DFT results

Formula; Symmetry; Theory; Result; experiment
rock salt rubidium chloride; Fm-3m; DFT (r2SCAN); "shear modulus (Hill average) 8.38 GPa; Young's modulus (Hill average) 21.59 GPa; elastic constant C11 40.92 GPa; elastic constant C12 4.97 GPa; elastic constant C44 4.74 GPa"; shear modulus 7.4 GPa (polycrystal, 298 K), Young's modulus 19.73 GPa (NaCl structure, polycrystal, 298 K, Voigt-Reuss-Hill average of single-crystal constants, from single-crystal elastic constants), C11 36.3 GPa (rock salt, single crystal), C12 6.2 GPa (single crystal, 300 K), C44 4.68 GPa
Ir7Cu; Fm-3m; DFT-PBEsol; "shear modulus (Hill average) 186.3 GPa; Young's modulus (Hill average) 475.9 GPa; elastic constant C11 533.3 GPa; elastic constant C12 266.8 GPa; elastic constant C44 233.3 GPa; Poisson's ratio (Hill average) 0.277"; -
AgIn4AlSe8; P-42m; PET-OMAD-S (machine-learned potential); "shear modulus (Hill average) 14.98 GPa; Young's modulus (Hill average) 38.12 GPa; elastic constant C11 44.37 GPa; elastic constant C12 24.68 GPa; elastic constant C13 20.41 GPa; elastic constant C33 34.47 GPa"; -
orthorhombic Pd2In4LiSr; Immm; PET-OMat-S (machine-learned potential); "shear modulus (Hill average) 15.96 GPa; Young's modulus (Hill average) 43.51 GPa; Poisson's ratio (Hill average) 0.363; longitudinal speed of sound in a polycrystal 3.274 km/s; transverse speed of sound in a polycrystal 1.517 km/s; elastic Debye temperature 179.0 K"; -
tetragonal SnAgPd2; P4/mmm; MACE-MPA-0 (machine-learned potential); "shear modulus (Hill average) 19.87 GPa; Young's modulus (Hill average) 56.02 GPa; elastic constant C11 113.4 GPa; elastic constant C12 107.2 GPa; elastic constant C13 92.16 GPa; elastic constant C33 120.2 GPa"; -
LuInV2O8; I-4; BEEF-vdW; "shear modulus (Hill average) 46.69 GPa; Young's modulus (Hill average) 125.7 GPa; highest zone-centre vibration of the computed cell 790.2 cm⁻¹; Poisson's ratio (Hill average) 0.346; longitudinal speed of sound in a polycrystal 5.682 km/s; transverse speed of sound in a polycrystal 2.755 km/s"; -
Ta2VCrCo2; C2/m; PET-OMat-S (machine-learned potential); "shear modulus (Hill average) 80.28 GPa; Young's modulus (Hill average) 212.9 GPa; Poisson's ratio (Hill average) 0.326; longitudinal speed of sound in a polycrystal 5.109 km/s; transverse speed of sound in a polycrystal 2.595 km/s; elastic Debye temperature 363.4 K"; -
BaHfV2O8; P-3m1; PET-MAD-S 1.6 (machine-learned potential); "shear modulus (Hill average) 29.98 GPa; Young's modulus (Hill average) 78.56 GPa; elastic constant C11 128.1 GPa; elastic constant C12 63.80 GPa; elastic constant C13 37.99 GPa; elastic constant C33 97.86 GPa"; -